{"formula": "ZnAl2O4 spinel", "case": "+2.4% [001] uniaxial strain", "xc": "DFT (PBEsol)", "average volume per atom [Å³/atom]": 9.6, "expt.": "unstrained ZnAl2O4 (Fd-3m): volume 9.44 Å³/atom (diffraction)"}
{"formula": "ordered PbTe0.75S0.25", "sg": "#221", "xc": "DFT (PBEsol)", "remark": "doubtful: the cell and its end members may not have kept one structure", "PbTe–PbS mixing energy (Fm-3m endmembers as reference) [meV atom⁻¹]": 58.42}